Crystal & Space group & System & Functional & Remark & Formation enthalpy [eV/atom] & expt. \\
\hline
Ti2NbCN2 & I4mm & - & r2SCAN & doubtful: it includes the strain energy of another functional's geometry & -1.39 & - \\
A15 Nb$_{3}$Al & - & - & PBEsol & - & -0.19 & formation enthalpy = -77 kJ/mol (powder, 298 K, Knudsen effusion vapour pressure) \\
Sn$_{2}$Ge$_{5}$Te$_{7}$ & C2/m & - & PET-OMAD-S (machine-learned potential) & - & -0.14 & - \\
ZnSiO$_{3}$ & Ibam & Ibam starting geometry & SevenNet-0 (machine-learned potential) & - & -2.28 & ZnSiO3 (phase not stated): formation enthalpy = -306.95 kcal/mol (298 K) \\
intermetallic Ag$_{3}$Cd$_{3}$Sn$_{2}$ & Pmm2 & - & PET-OMAD-S (machine-learned potential) & doubtful: it relaxed to a cell whose proportions differ from the given one's by over 8% & 0.01 & - \\
ZrWO$_{2}$ (zirconium tungsten oxide) & P$\bar{6}$ & - & WC & doubtful: it includes the strain energy of another functional's geometry & -1.55 & - \\
RuO2 & Fm-3m & - & WC & doubtful: it includes the strain energy of another functional's geometry & -0.94 & RuO2 (P42/mnm): formation enthalpy = -305 kJ/mol \\
TiIr2Al3 & P-3m1 & - & PBE & - & -0.46 & - \\
Co$_{6}$BP & C2 & - & PBE & - & -0.25 & - \\
GeSiO4 & P21 & - & PBE & doubtful: it includes the strain energy of another functional's geometry & -2.18 & - \\
AsGa$_{2}$AlP$_{4}$ & P$\bar{4}$m2 & - & MACE-MPA-0 (machine-learned potential) & - & -0.22 & - \\
La2MnSi2 & Pbam & - & PBE & - & -0.44 & - \\
HfWN$_{2}$ (hafnium tungsten nitride) & P$\bar{3}$m1 & - & PET-OMat-S (machine-learned potential) & - & -0.80 & - \\
NbW3S7Se & Pm & - & PBE+D3(BJ) & - & -0.95 & - \\
C15 ZrV$_{2}$ & - & - & r2SCAN & - & 0.08 & - \\
Nb$_{4}$CoSi (niobium cobalt silicide) & P4/mcc & - & MACE-MPA-0 (machine-learned potential) & - & -0.38 & - \\